{"formula": "CsCl-type RhMg", "sg": "Pm-3m", "xc": "SCAN", "volume per atom [Å^3/atom]": 14.6, "experimental value": "volume = 14.88 Å³/atom (diffraction)"}